{"formula": "MgZnSe2", "sg": "P3m1", "xc": "DFT (PBE)", "bulk modulus [GPa]": 50}
{"formula": "bcc Ta", "case": "at 10 GPa", "experimental value": "Ta (Im-3m) at ambient pressure: plasma energy 6.2 eV", "xc": "r2SCAN+rVV10", "near-Fermi-level density of states (DOS, window half-width ≈ 0.2 eV) [states/eV per atom]": 1.189, "mean Fermi velocity ⟨v_F⟩ [10⁵ m/s]": 6.577, "intraband plasma frequency ω_p (isotropic average) [eV]": 9.378, "orientationally averaged ρλ figure of merit [10⁻¹⁶ Ω m²]": 4.105}
{"formula": "ZrSSe", "case": "sheet, on the lattice of SnSSe", "xc": "DFT (PBEsol)", "calculated minimum direct band gap [eV]": 0.770}
{"formula": "CsGaOS", "sg": "Pmm2", "xc": "rSCAN", "calculated energy band gap [eV]": 0.49}
{"formula": "BaAl₂B₂O₇", "sg": "R32", "case": "+1.5% biaxial strain in the (0001) plane", "experimental value": "unstrained BaAl2B2O7 (R32): optical gap 6.19 eV", "xc": "DFT (PBEsol)", "calculated minimum direct band gap [eV]": 4.716}
{"formula": "Ga₃In₂Sb₅", "sg": "Imm2", "xc": "PET-MAD-S 1.6 (machine-learned potential)", "Voigt–Reuss–Hill shear modulus [GPa]": 25.01, "polycrystalline Young's modulus (Hill) [GPa]": 63.25, "Poisson's ratio ν_H in the Hill approximation": 0.265, "Vickers hardness (empirical model) [GPa]": 3.776, "polycrystalline P-wave velocity [km/s]": 3.747, "aggregate shear-wave velocity V_S [km/s]": 2.120}
{"formula": "Fe₂PtNi", "sg": "Cmmm", "case": "-2% biaxial strain in the (010) plane", "xc": "MACE-MPA-0 (machine-learned potential)", "total energy per atom referenced to zero strain [meV atom⁻¹]": 7.563, "average in-plane stress (tensile positive) [GPa]": -4.982}
{"formula": "Pt2PdRuSi4", "sg": "Pm", "xc": "SCAN", "near-Fermi-level density of states (DOS, window half-width ≈ 0.2 eV) [states/eV per atom]": 0.245}
{"formula": "NaHg₃", "sg": "Pm3̄m", "xc": "PET-OMAD-S (machine-learned potential)", "enthalpy of formation [eV/atom]": -0.21}
{"formula": "CsMnCl₃", "sg": "R3m", "xc": "r2SCAN meta-GGA", "total magnetic moment per atom [μ_B/atom]": 0.33}
{"formula": "Fe3C4", "sg": "Fd-3m", "case": "on the lattice of Fe3O4", "xc": "DFT (PBEsol)", "mean nearest-neighbour (NN) spacing [Å]": 1.907, "average of the 4 shortest interatomic distances from the C site [Å]": 1.999}
{"formula": "Mn₄HgPb", "sg": "P6̄m2", "case": "+1.2% biaxial strain in the (10-10) plane", "xc": "SevenNet-0 (machine-learned potential)", "average volume per atom [Å³/atom]": 18.4}